Computed values

Task: estimate the hybrid DFT (HSE06) result for CuInAl₃GaO₈ (R3m) (-1.5% biaxial strain in the (0001) plane, other dimensions held).
Answer: calculated direct band gap 1.664 eV, energy relative to the unstrained structure 6.395 meV/atom and mean biaxial stress (tension positive) -6.962 GPa

Q: What does HISS give for Mg4Pt3AuGa2 (C2)?
A: The volume per atom is 18 Å³/atom.

Q: What does DFT (r2SCAN) give for KBaGaO3 (C2/m)?
A: The highest phonon frequency at q = 0 for the cell used in the calculation is 730.6 1/cm.

Task: estimate the SG4 result for BaSrTe2 (R-3m) (-1.5% uniaxial strain along [11-20]).
Answer: lowest ω_opt(Γ) (< 0 if imaginary) 81.16 1/cm

Q: What does DFT (r2SCAN) give for AuBS₂ (I4̄2d)?
A: The E_form is -0.1 eV atom⁻¹.

Task: estimate the DFT-PBEsol result for Nb₂WMo₄ (R3m).
Answer: average DOS within approximately ±0.2 eV of the Fermi level 0.474 states/eV per atom, GH 113.9 GPa, Hill Young's modulus EH 298.0 GPa, single-crystal elastic constant C11 402.9 GPa, single-crystal elastic constant C12 176.6 GPa and single-crystal elastic constant C13 197.8 GPa

Q: What does DD-PBE0 give for Pb₂AlNbO₆ (Fm3̄m)?
A: The calculated bandgap energy is 3.9 eV.

Q: What does DD-RSH-CAM+SOC give for Cs3RbTe2 (P-4m2) (+0.75% biaxial strain in the (001) plane)?
A: The calculated bandgap energy is 3.5 eV.

Task: estimate the PET-OMat-S (machine-learned potential) result for Ni₂AuIn₂ (P3m1) (remark: without LO-TO splitting).
Answer: highest Γ-point phonon frequency 222 1/cm

Task: estimate the PET-OMAD-S (machine-learned potential) result for Zn₄OTe₃ (P4̄3m) (+3% biaxial strain in the (001) plane, other dimensions held) (remark: without LO-TO splitting).
Answer: highest Γ-point phonon frequency 303 1/cm

Q: What does hybrid DFT (HSE06) give for BeCd4SeTe4 (Imm2)?
A: The lowest ω_opt(Γ) (< 0 if imaginary) is 27.15 1/cm.

Experimentally, Ba5P4 (Pnma) has a volume of 32.10 Å³/atom (diffraction).
Q: What does DFT (r2SCAN) give for Ba₅P₄ (Cmce)?
A: The volume per atom is 33 Å³/atom.

Task: estimate the DFT-PBEsol result for ordered In₀.₂₅Ga₀.₂₅Al₀.₅P₀.₇₅As₀.₂₅ (Cm).
Answer: volume per atom 22 Å³/atom

Task: estimate the hybrid DFT (HSE06) result for Al5P4Sb (I-4m2).
Answer: calculated bandgap energy 1.3 eV

Q: What does DFT (LDA) give for ordered CsLiCdTe₁.₅Se₀.₅ (C2)?
A: The calculated direct band gap is 1.297 eV.

Task: estimate the DFT (r2SCAN) result for tetragonal Pt₂Si (+2% uniaxial strain along [001], other dimensions held).
Answer: average DOS within approximately ±0.2 eV of the Fermi level 0.232 states/eV per atom, mean Fermi speed 11.47 10⁵ m/s, isotropically averaged Drude plasma energy 7.383 eV, basal-plane Drude plasma energy ħω_p 6.206 eV, Drude plasma energy ħω_p along the c axis 9.301 eV and direction-averaged resistivity scaling figure of merit (ρ0λ) 11.11 10⁻¹⁶ Ω m²